Calculated properties

Compound  Space group  System  Method  Remark  Result  expt.
NbS2  R3m  on the lattice of NbSe2  optB88-vdW  without LO-TO splitting  ω_max(Γ) 358 cm-1  unstrained NbS2 (3-layer polytype, R3m): highest zone-centre phonon = 450 cm⁻¹ (Raman spectroscopy)
intermetallic Nb₃In  Cmcm, orthorhombic  -  HSE06 hybrid DFT  -  density of electronic states g(E) within roughly 0.2 eV on either side of the Fermi level 0.474 states/eV per atom  -
ScZrP2  R-3m  -  DFT (PBEsol)  -  bulk modulus 125 GPa  -
ordered Hg₀.₅Zn₀.₅Se  I-42d, tetragonal  -  PET-OMAD-S (machine-learned potential)  -  VRH shear modulus G 20.63 GPa; isotropic Young's modulus in the Voigt–Reuss–Hill (VRH) scheme 55.14 GPa; elastic stiffness c11 72.58 GPa; elastic stiffness c12 48.50 GPa; elastic stiffness c13 48.15 GPa; elastic stiffness c33 71.71 GPa  -
TlIn4Cl2Br3  C2/m  -  r2SCAN meta-GGA  doubtful  me* 0.30 m_0  -
InGa3PSb3  P3m1  +1% uniaxial strain along [0001]  PET-OMat-S (machine-learned potential)  without LO-TO splitting  ω_max(Γ) 312 cm-1  -
AgInGeSe4  I-4  -  DFT-LDA  without LO-TO splitting  ω_max(Γ) 273 cm-1  -
gallium aluminum phosphide GaAl₂P₃  I-4m2, tetragonal  +1.2% uniaxial strain along [001]  DFT (PBEsol)  -  volume per atom 20.4 Å3/atom  -